Simulation summary

With GFN1-xTB (tight binding), we obtain for trigonal silver copper chloride AgCuCl2 [P3m1] a volume of 23.7 Å³/atom.

Calculations on rhombohedral In6GaSbAs6 [R3m] (at 1 GPa) with PBE0 yield a computed band gap of 0.71 eV.

With GW (G0W0@PBEsol), we obtain for trigonal indium gallium aluminum phosphide InGaAlP3 [P3m1] (ε_biax = -2% in the (0001) plane) a computed smallest direct gap of 1.788 eV.

Calculations on hexagonal hafnium tungsten nitride HfWN2 [P-6m2] (at 2 GPa) with r2SCAN yield a density of states within about 0.2 eV of the Fermi level of 0.198 states/eV per atom and a mean Fermi velocity of 2.871 10⁵ m/s.

Calculations on rhombohedral aluminum gallium oxide AlGaO3 [R3c] with PBEsol yield a computed band gap of 3.88 eV. As measured, AlGaO3 (alloy, R-3c) has a band gap of 6.45 eV (film, XPS energy-loss onset).

Calculations on trigonal WGeSi2O8 [P3m1] with PBEsol yield a mean electron mass of 1.71 m_e.

With PBE, we obtain for trigonal cadmium zinc selenide CdZnSe2 [P3m1] an elastic constant C33 of 92.27 GPa, an elastic constant C44 of 16.49 GPa, a Poisson's ratio (Hill average) of 0.330, a longitudinal speed of sound in a polycrystal of 3.762 km/s, a transverse speed of sound in a polycrystal of 1.897 km/s and an elastic Debye temperature of 212.0 K.

With MACE-MPA-0 (machine-learned potential), we obtain for orthorhombic intermetallic MnCoPtNi [Pmmm] a volume of 12.9 Å³/atom.

Calculations on cubic intermetallic Ni2CuAg [F-43m] (fixed Ni2CuSn cell) with LDA yield a net moment of 0.09 μB/atom.

With PBE, we obtain for tetragonal silver bismuth tantalum oxide AgBiTa2O7 [P4/mmm] a computed smallest direct gap of 2.023 eV.

Calculations on rhombohedral yttrium aluminum oxide YAlO3 [R-3c] (+0.5% [0001] uniaxial strain) with PBEsol yield a lattice constant a of 5.252 Å, a lattice constant c of 12.66 Å, a density of 5.399 g/cm³, a mean distance to the nearest neighbour of 1.957 Å, a shortest distance from Y to its first shell of neighbours of 2.229 Å and a longest distance from Y to its first shell of neighbours of 2.229 Å. When unstrained YAlO3 (orthorhombic perovskite, Pnma) is measured, the density is 5.35 g/cm³.

With PET-OMat-S (machine-learned potential), we obtain for monoclinic HfGe4SiN8 [C2/m] a bulk modulus of 202 GPa.

Calculations on orthorhombic titanium niobium nitride Ti2NbN3 [Immm] with LAK yield a density of states within about 0.2 eV of the Fermi level of 0.401 states/eV per atom.

With SevenNet-l3i5 (machine-learned potential), we obtain for Ni3Sb [Pm-3m] a volume of 12.9 Å³/atom. In the lab, Ni3Sb (Pmmn) shows a volume of 13.02 Å³/atom (diffraction).

With r2SCAN, we obtain for tetragonal strontium vanadium molybdenum oxide Sr3VMoO7 [I4mm] (remark: doubtful: it includes the strain energy of another functional's geometry) an energy of formation of -2.92 eV/atom.

With SevenNet-0 (machine-learned potential), we obtain for Sb2O5 [P21/c] a volume of 11.9 Å³/atom. Measurements on Sb2O5 (C2/c) find a volume of 11.37 Å³/atom (diffraction).

With PBEsol, we obtain for cubic C [Fd-3m] (ε_biax = +0.5% in the (111) plane) (remark: without LO-TO splitting) a top optical phonon of 1304 cm-1. In experiments on unstrained C (diamond, Fd-3m), the highest zone-centre phonon is 1332 cm⁻¹ (single crystal, Raman).

Calculations on monoclinic SnGeSi4N8 [Pm] (ε_biax = -0.5% in the (001) plane) with HSE06@PBE yield a computed smallest direct gap of 4.200 eV.

Calculations on tetragonal NaBaZrBiO6 [P4/nmm] (-1.5% [110] uniaxial strain) with r2SCAN yield a mean electron mass of 0.38 m_e.

With vdW-DF-C09, we obtain for Nb2S3Se [P3m1] (remark: doubtful) a density of states within about 0.4 eV of the Fermi level of 0.697 states/eV per atom.

With RPBE+D4+SOC, we obtain for trigonal Hg2Zn4Se3Te3 [P3m1] an energy of formation of -0.31 eV/atom.

With r2SCAN, we obtain for orthorhombic lithium silver vanadium oxide Li2Ag2VO4 [Amm2] a net moment of 0.00 μB/atom.

Calculations on rhombohedral ScGeSbTe4 [R3m] (+2% biaxial (0001) strain at constant perpendicular cell length) with LDA (remark: doubtful: the gap is so narrow that the bands may be crossed or inverted) yield a computed smallest direct gap of 0.356 eV.

Calculations on monoclinic indium gallium aluminum phosphide InGa2AlP4 [Pm] (+2% [001] uniaxial strain) with MACE-MPA-0 (machine-learned potential) yield a volume of 22.5 Å³/atom.

With PET-OMat-S (machine-learned potential), we obtain for tetragonal lithium gold antimonide LiAuSb [P4/nmm] a volume of 22.7 Å³/atom.

With PBEsol, we obtain for monoclinic Ge2SiN4 [Cc] (ε_biax = +0.75% in the (001) plane) a lattice constant a of 6.779 Å, a lattice constant b of 9.519 Å, a lattice constant c of 5.783 Å, a density of 5.031 g/cm³, a mean distance to the nearest neighbour of 1.786 Å and a shortest distance from N to its first shell of neighbours of 1.751 Å.

With PBE, we obtain for tetragonal K3Cl2Br [I4/mmm] (+3% [110] uniaxial strain) (remark: without LO-TO splitting) a top optical phonon of 139 cm-1.

Calculations on B2 CoGa with PBEsol yield a volume of 11.4 Å³/atom. In experiments on it, the volume is 11.92 Å³/atom (diffraction).

With PBE+D3(BJ), we obtain for 2H-PbI2 [P-3m1] a hole mass (harmonic mean over directions) of 0.696 m_e.

Calculations on rhombohedral hafnium zirconium titanium nitride Hf2Zr2Ti3N7 [R3m] (ε_biax = +1.5% in the (0001) plane) with r2SCAN+rVV10 yield a density of states within about 0.4 eV of the Fermi level of 0.340 states/eV per atom.

With PBEsol, we obtain for NaMoO2 [R-3m] (+0.75% biaxial strain in the (11-20) plane) a lattice constant c of 17.84 Å, a density of 6.089 g/cm³, a mean distance to the nearest neighbour of 2.163 Å, a shortest distance from O to its first shell of neighbours of 2.120 Å, a longest distance from O to its first shell of neighbours of 2.309 Å and a strain normal to the (11-20) plane of -0.421 %. Experiment gives unstrained NaMoO2 (α-NaFeO2 type, R-3m) a = 2.92, c = 17.12 Å.

Calculations on InCl [I4/mmm] with B3LYP yield a computed smallest direct gap of 2.776 eV.